Computed values

At the revPBE0 level, Ta2O5 (space group Cmmm) (+1.8% shear strain between [100] and [010]) shows a calculated smallest direct gap of 5.042 eV. When unstrained Ta2O5 (Amm2) is measured, the band gap is 4.0 eV (powder, diffuse reflectance).
According to HISS, YMg2SbO6 (space group R3) (on the lattice of YCd2SbO6) has a calculated smallest direct gap of 5.517 eV.
According to DFT-HSE06, SnHfO₃ (space group P2₁/m) has a calculated smallest direct gap of 2.898 eV.
At the TM level, CaSn2Te3 (space group P-3m1) shows a calculated smallest direct gap of 0.577 eV.
At the r2SCAN+SOC level, Cd2SeTe (space group I-42d) shows a calculated smallest direct gap of 0.855 eV.
At the DFT-PBEsol level, Sc4Si3GeO14 (space group Pm) shows a calculated smallest direct gap of 4.574 eV.
According to HSE12+SOC, ordered ZnS₀.₄Se₀.₄Te₀.₂ (space group R3m) (-1.5% biaxial strain parallel to (101̄0)) has a calculated smallest direct gap of 1.304 eV, an energy relative to the unstrained cell of 3.858 meV/atom and a mean in-plane stress, positive in tension of -1.824 GPa.
According to DFT-HSE06, AgZn₂AlS₄ (space group I4̄2m) has a calculated smallest direct gap of 3.058 eV and a hole mass (harmonic mean over directions) of 0.698 m_e.
At the DFT-HSE06 level, cotunnite-type ZrO2 (space group Pnma) shows a calculated smallest direct gap of 4.458 eV. Experiment gives ZrO2 (monoclinic, P21/c) a smallest direct gap of 5.3 eV (electron energy loss spectroscopy).
According to HSE06+D3, LaHBrI (space group R3m) (under an applied pressure of 1.5 GPa) has a calculated smallest direct gap of 4.385 eV.
At the r2SCAN0 level, Ca₃SeO₆ (space group R3̄) shows a calculated smallest direct gap of 6.264 eV.
At the GW (G₀W₀@HSE06) level, half-Heusler NbIrGe shows a calculated smallest direct gap of 1.890 eV.